First-principles data

CrNi15TlSi7O32 in Cm, #8 was studied in r2SCAN+U, where its elastic shear modulus equals 96 GPa and its Young's modulus of elasticity equals 249 GPa.

Within r²SCAN, Pt5HfSi in P4/mmm, #123 is found to have an elastic shear modulus of 94 GPa and a Young's modulus of elasticity of 249 GPa.

Al6In6SbAs11 in P222_1, #17 was studied in r2SCAN+rVV10, where its elastic shear modulus equals 35 GPa and its Young's modulus of elasticity equals 89 GPa.

Nb3SnO6 in P6_3, #173 was studied in r²SCAN, where its elastic shear modulus equals 58 GPa and its Young's modulus of elasticity equals 143 GPa.

Within r²SCAN, Ac2S3 in Pnma, #62 is found to have an elastic shear modulus of 32 GPa and a Young's modulus of elasticity of 82 GPa.

Within r2SCAN+rVV10, TbLuBr3 in C2/m is found to have an elastic shear modulus of 18 GPa and a Young's modulus of elasticity of 45 GPa.

Within r2SCAN+U, V7NbF16 in Immm, #71 is found to have an elastic shear modulus of 18 GPa and a Young's modulus of elasticity of 52 GPa.

GeSb(PO4)3 in R-3 was studied in r²SCAN, where its elastic shear modulus equals 59 GPa and its Young's modulus of elasticity equals 142 GPa.

Within r2SCAN+rVV10, Ti8Na8S31 in P1, #1 is found to have an elastic shear modulus of 16 GPa and a Young's modulus of elasticity of 41 GPa.

CaF2 in P4_2/mnm, #136 was studied in r²SCAN, where its elastic shear modulus equals 23 GPa and its Young's modulus of elasticity equals 62 GPa. Experiment gives CaF2 (Fm-3m) a shear modulus of 42.7 GPa (298 K, ultrasonic pulse superposition) and a Young's modulus of 96 GPa.

Within r²SCAN, ZnLi2Na2TeO6 in C2/m, #12 is found to have an elastic shear modulus of 58 GPa and a Young's modulus of elasticity of 141 GPa.

Within r²SCAN, Nb3Rh8Pd5 in C2/m is found to have an elastic shear modulus of 105 GPa and a Young's modulus of elasticity of 275 GPa.